Crystal & Symmetry & Case & Method & Remark & Result & experimental value \\
\hline
CsYHgSe$_{3}$(110) slab & Cmcm & 8.1 Å film & rev-vdW-DF2 & - & computed direct band gap 2.145 eV & bulk CsYHgSe3 (orthorhombic, Cmcm): optical gap 2.54 eV (single crystal, (001) face) \\
FeB-type titanium monosilicide & Pnma & - & vdW-DF-C09 & doubtful: it includes the strain energy of another functional's geometry & ΔH$_{f}$ -0.82 eV/atom & formation enthalpy -39.2 kcal/mol (298 K) \\
ZrTiN & Cmmm & - & GGA-PBE & - & mean atomic volume 14.3 Å³/atom & - \\
InN & F-43m & (110) surface, 10.6 Å film & GGA-PBEsol & - & VBM depth below vacuum 5.29 eV & - \\
Hf$_{2}$CH & R$\bar{3}$m & - & GGA-PBEsol & - & ΔH$_{f}$ -0.73 eV/atom & - \\
germanium & - & - & SevenNet-0 (machine-learned potential) & - & Hill-averaged shear modulus G$_{H}$ 11.48 GPa; Hill-averaged Young's modulus 31.64 GPa; elastic stiffness coefficient c$_{11}$ 60.98 GPa; elastic stiffness coefficient c$_{12}$ 34.28 GPa; elastic stiffness coefficient c$_{44}$ 10.38 GPa; polycrystalline Poisson's ratio ν (Hill average) 0.378 & shear modulus 54.8 GPa, Young's modulus 128 GPa, C11 129.2 GPa (diamond, single crystal), C12 47.9 GPa (diamond, single crystal), C44 67.1 GPa (at room temperature, by ultrasonic waves, on a single crystal), Poisson's ratio 0.207 (isotropic average of measured elastic constants) \\
SnSi$_{5}$GeC$_{5}$ & Pm & - & GGA-PBEsol & - & density 4.296 g/cc; average nearest-neighbor distance ⟨d$_{NN}$⟩ 1.955 Å; lattice parameter a 5.759 Å; b-axis lattice constant 3.224 Å; lattice constant c 8.158 Å; interaxial angle β in the conventional cell 90.32 deg & - \\
HfCoNiSi$_{2}$ & I$\bar{4}$m2 & Ga replacing Si, 1 in 10 & r2SCAN+rVV10 & doubtful: it includes the strain energy of another functional's geometry & substitution energy 1.05 eV & - \\
Zr$_{2}$MoW$_{3}$N$_{6}$ & Cm & - & PET-MAD-S 1.6 (machine-learned potential) & - & shear sound speed (polycrystalline) 3.663 km/s; θ$_{D}$ from the mean sound velocity 548.8 K & - \\
AlBN2 & P3m1 & (11-20) surface, 8.6 Å film & optB86b-vdW & - & computed bandgap 2.60 eV & - \\
NbWIr$_{2}$O$_{8}$ & Cmmm & neutral missing Ir atom, 24-atom cell, from the pure elements & GGA-PBEsol & - & defect formation enthalpy ΔH$_{f}$ -0.55 eV & - \\
AgIn5S8 & F-43m & Zn substituting for In (6-fold site), 20% Zn & LDA & - & density of states N(E) averaged over approximately E$_{F}$ ± 0.4 eV 0.310 states/eV per atom & - \\
CoCuAl & F-43m & (110) surface, 9.8 Å film & r²SCAN & doubtful: the cells may differ in a second way, such as a distortion that only some of them made, so their differences needn't come from the stated change & density of states N(E) averaged over approximately E$_{F}$ ± 0.2 eV 0.483 states/eV per atom; degree of spin polarisation around E$_{F}$ -39.96 %; largest local magnetic moment (spin contribution) 1.843 μB & - \\
Zr$_{2}$SnGeO$_{8}$ & P2/m & - & SevenNet-l3i5 (machine-learned potential) & - & Hill-averaged shear modulus G$_{H}$ 87.22 GPa; Hill-averaged Young's modulus 227.3 GPa; highest zone-center phonon frequency of the computed cell 731.7 cm^-1; ΔE$_{mix}$ vs. P2/m Sn$_{3}$GeO$_{8}$ and P2/m Zr$_{3}$GeO$_{8}$ 4.991 meV/atom & - \\
WRuO$_{4}$(001) slab & P$\bar{4}$2$_{1}$m & 11.3 Å film & PET-OMat-S (machine-learned potential) & - & E$_{surf}$ 1.86 J m-2 & - \\
ZrReSi & P31m & Ti substituting for Zr, 1 in 9 & optB88-vdW & - & density of states N(E) averaged over approximately E$_{F}$ ± 0.4 eV 0.276 states/eV per atom & - \\
In$_{3}$GaTeSe$_{3}$ & P3m1 & - & r2SCAN+D4 & - & computed max. energy gap near E$_{F}$ 0.850 eV; computed HOMO-LUMO gap 0.850 eV & - \\
CoNi$_{2}$ & C2/m & - & GGA-PBEsol & - & mean atomic volume 10.4 Å³/atom & - \\
Zr$_{2}$Nb$_{3}$CN$_{4}$ & Immm & - & GGA-PBE & - & lattice parameter a 3.191 Å; b-axis lattice constant 4.481 Å; lattice constant c 16.03 Å; density 7.668 g/cc; average nearest-neighbor distance ⟨d$_{NN}$⟩ 2.226 Å; average distance between Zr and its 6 nearest neighbours 2.260 Å & - \\
CaSiTe$_{3}$ & R3m & freestanding sheet, 1 layer & r2SCAN+rVV10 & - & density of states N(E) averaged over approximately E$_{F}$ ± 0.2 eV 0.630 states/eV per atom & - \\
Sc$_{3}$Cd(0001) slab & P6$_{3}$/mmc & 13.0 Å film & PET-OMat-S (machine-learned potential) & - & E$_{surf}$ 1.10 J m-2 & - \\
Th2S3-type titanium(III) oxide(001) slab & Pnma & 8.1 Å film & LDA & doubtful: it includes the strain energy of another functional's geometry & E$_{surf}$ 2.42 J m-2 & - \\
HgMg$_{3}$S$_{2}$Se$_{2}$ & P3m1 & As replacing Se (next to 1 Hg and 3 Mg), 12.5% As & HSE03 & doubtful & net spin magnetisation per cell 1 μB & - \\
TaNbS$_{2}$F$_{4}$ & P4/mmm & neutral missing Nb atom, 32-atom cell & GGA-PBEsol & doubtful: the average over energy may be far from the value at the Fermi level itself, and can even change the other way & density of states N(E) averaged over approximately E$_{F}$ ± 0.4 eV 0.318 states/eV per atom & - \\
yttrium iodide & R$\bar{3}$ & - & PBE+D3(BJ) & - & mean atomic volume 41.2 Å³/atom & volume 42.23 Å³/atom (293 K, diffraction) \\
InSnO$_{3}$Br & Pmmm & Bi replacing Sn, 1 in 4 & GGA-PBEsol & - & substitution energy 1.30 eV & - \\
lithium aluminate(001) slab & P4$_{1}$2$_{1}$2 & 9.4 Å film & revTPSS & doubtful: it includes the strain energy of another functional's geometry & E$_{surf}$ 1.60 J m-2 & - \\
Pd3Pt5 & I4/mmm & - & PET-OMat-S (machine-learned potential) & - & Hill-averaged shear modulus G$_{H}$ 44.14 GPa; Hill-averaged Young's modulus 123.9 GPa; highest zone-center phonon frequency of the computed cell 213.2 cm^-1; ΔE$_{mix}$ vs. Fm$\bar{3}$m Pt and Fm$\bar{3}$m Pd -44.50 meV/atom; polycrystalline Poisson's ratio ν (Hill average) 0.404; aggregate compressional wave velocity V$_{P}$ 3.961 km/s & - \\
potassium hexafluorobromate & R$\bar{3}$ & - & HSE06@PBE & - & computed direct band gap 5.261 eV & - \\
Al$_{6}$As$_{3}$Sb$_{2}$P & Cm & - & PBE+D4 & doubtful & CBM effective mass 0.34 m0 & - \\
PtTe2 & P-3m1 & (11-20) surface, 6.1 Å film & PET-MAD-S 1.6 (machine-learned potential) & - & E$_{surf}$ 0.73 J m-2 & - \\
CrB-type calcium monosilicide(001) slab & - & 3.9 Å film & PET-OMat-S (machine-learned potential) & - & E$_{surf}$ 0.81 J m-2 & - \\